Computed values

When the (110) surface of zinc-blende GaN in F-43m (6.4 Å film) is calculated with PBE, the theoretical minimum vertical band gap is 1.862 eV. Experiment gives bulk GaN (cubic, F-43m) a band gap of 3.3 eV. We ran PBEsol on the (112̄0) face of CoZnOS in P3m1 (film thickness 5.2 Å) and found that its theoretical band-gap energy is 0.0 eV. When the point defect Sb_Bi in NiAs-type PtBi (1 out of 16) is calculated with PBEsol, the ΔE_sub is -0.3 eV. When the point defect Nb_Ta in potassium tantalum oxide KTaO₃ in Pm3̄m (1 out of 8) is calculated with MACE-MPA-0 (machine-learned potential), the ΔE_sub is 1.1 eV. When MnAl12 in Im-3 is calculated with TPSS, the near-Fermi-level density of states (DOS, window half-width ≈ 0.4 eV) is 0.293 states/eV per atom. When In substituting for Mg (site 2 of 2) in CdMg2ZnTe4 in Cm (12.5% In) is calculated with WC (remark: doubtful), the total spin magnetic moment of the cell is 0.152 μ_B and the maximum atom-resolved spin moment is 0.045 μ_B. We ran r2SCAN on Br substituting for S in CuS2 in Pa-3 (1 in 16) and found that its near-Fermi-level density of states (DOS, window half-width ≈ 0.4 eV) is 0.463 states/eV per atom. When the (001) face of yttrium tantalum oxide YTaO₄ in P2₁/c (film thickness 7.5 Å) is calculated with MACE-MPA-0+D3(BJ) (machine-learned potential), the surface energy per unit area is 1.3 J/m2. We ran PBEsol on the (112̄0) face of ZrCrCN in P3m1 (film thickness 4.5 Å) and found that its surface energy per unit area is 2.0 J/m2. When the point defect Cd_Ga in calcium gallium arsenide CaGa₂As₂ in R3̄m (1 out of 14) is calculated with PBE, the length of lattice vector a is 4.068 Å, the lattice parameter c is 25.20 Å, the average distance from the impurity site to the 4 nearest atoms is 2.658 Å and the per-atom volume change ΔV/V0 is 0.826 %. We ran PBE0@PBE on the (112̄0) face of calcium cadmium arsenide CaCd₂As₂ in P3̄m1 (film thickness 4.5 Å) and found that its conduction band minimum below the vacuum level is 3.2 eV. We ran PBE on the (11-20) surface of HgZnBiBr in P3m1 (7.0 Å film) and found that its average nearest-neighbor distance ⟨dNN⟩ is 2.691 Å, its distance between the top and bottom atomic planes of the slab is 5.318 Å and its minimum distance between any two atoms is 2.642 Å. We ran LDA on 2H-SiC and found that its volume is 10 Å^3/atom. As measured, it has a volume of 10.34 Å³/atom (diffraction). When the point defect Y_Ba in barium niobium titanium oxide Ba₂NbTiO₆ in P4/mmm (1 out of 6) is calculated with PBE, the near-Fermi-level density of states (DOS, window half-width ≈ 0.4 eV) is 0.258 states/eV per atom. When the strontium hafnium titanium oxide Sr₂HfTiO₆ in Amm2 is calculated with PBEsol, the length of lattice vector a is 7.916 Å, the unit-cell edge length b is 5.702 Å, the lattice parameter c is 5.757 Å, the theoretical density is 6.360 g/cm3, the average nearest-neighbor distance ⟨dNN⟩ is 2.062 Å and the mean separation ⟨d⟩ between hafnium and its 6 closest neighbors is 2.041 Å. When the (101̄0) face of L11 NiCu (film thickness 5.7 Å) is calculated with RPBE, the work function φ is 4.5 eV. We ran PBEsol on the neutral point defect Nbᵢ in lanthanum niobium oxide LaNbO₄ in I4₁/a (vs. pure elements, 24 atoms/cell) and found that its formation enthalpy is 2.6 eV. When a neutral Cu vacancy (site 1 of 2) in 4H-Cu in P63/mmc (36-atom cell, from the pure elements) is calculated with GFN1-xTB (tight binding), the formation enthalpy is 0.2 eV. When a slab model of the (110) surface of indium antimonide InSb (roughly 12 angstroms thick) is calculated with PBEsol, the ionization energy is 4.6 eV. When the neutral point defect Va_Ga (site 3 of 3) in gallium aluminum arsenide GaAlAs₂ in P1 (supercell of 36 atoms) is calculated with PBE+D3(BJ) (remark: doubtful), the total spin magnetic moment of the cell is 0.385 μ_B and the maximum atom-resolved spin moment is 0.116 μ_B. When the molybdenum tungsten telluride MoWTe₄ in C2/m is calculated with PET-OMAD-S (machine-learned potential) (remark: doubtful: it includes the strain energy of another functional's geometry), the E_form is -0.2 eV atom⁻¹. When the (101) face of Cu-Bi compound CuBi₂ in I4/mcm (film thickness 6.6 Å) is calculated with LDA (remark: doubtful), the near-Fermi-level density of states (DOS, window half-width ≈ 0.2 eV) is 0.346 states/eV per atom. We ran PBEsol on a sheet of HfZrSnS6 and found that its average nearest-neighbor distance ⟨dNN⟩ is 2.514 Å, its z_max − z_min of the atomic positions is 3.157 Å, its length of lattice vector a is 3.617 Å, its unit-cell edge length b is 18.96 Å and its mean separation ⟨d⟩ between sulfur and its 3 closest neighbors is 2.556 Å. When the (001) face of Al₄GeO₈ in C2/m (film thickness 7.6 Å) is calculated with PBEsol, the ionization energy is 6.7 eV. When the cobalt nickel oxide CoNi₃O₆ in R3 is calculated with r2SCAN (remark: doubtful: it includes the strain energy of another functional's geometry), the E_form is -1.1 eV atom⁻¹. We ran PET-MAD-S 1.6 (machine-learned potential) on the (001) face of Pt2Mo-type VNi₂ in Immm (film thickness 7.5 Å) and found that its surface energy per unit area is 2.8 J/m2. When the neutral point defect Se_Cd in Cd₂SSe in P4̄m2 (vs. pure elements, 32 atoms/cell) is calculated with PET-OMat-S+D3(BJ) (machine-learned potential), the formation enthalpy is 2.7 eV. When a vanadium-on-Ge substitution in SrTiGeO₅ in P2₁/c (1 out of 4) is calculated with HSE06, the theoretical maximum gap around the Fermi energy is 2.534 eV, the theoretical HOMO-LUMO energy gap ΔEHL is 1.802 eV, the total spin magnetic moment of the cell is 1 μ_B and the maximum atom-resolved spin moment is 0.683 μ_B. When the (100) face of hafnium titanium nitride HfTiN in Cmmm (film thickness 10.4 Å) is calculated with RPBE, the near-Fermi-level density of states (DOS, window half-width ≈ 0.2 eV) is 0.639 states/eV per atom. When an isolated sheet of MoW₃P₄Br₄ is calculated with HSE06 (remark: doubtful: it includes the strain energy of another functional's geometry), the ΔE_mix vs. isostructural 2D MoPBr and 2D WPBr is -2.520 meV/atom. When a neutral Sn vacancy (site 2 of 2) in Sn3GeO8 in C2/m (36-atom cell) is calculated with PBEsol, the mean outward displacement of first-shell atoms from the defect site is 0.089 Å and the maximum change in position of a host atom is 0.188 Å. We ran PBE on V4Co3Ni5Sn4 in P-43m and found that its E_form is -0.1 eV atom⁻¹.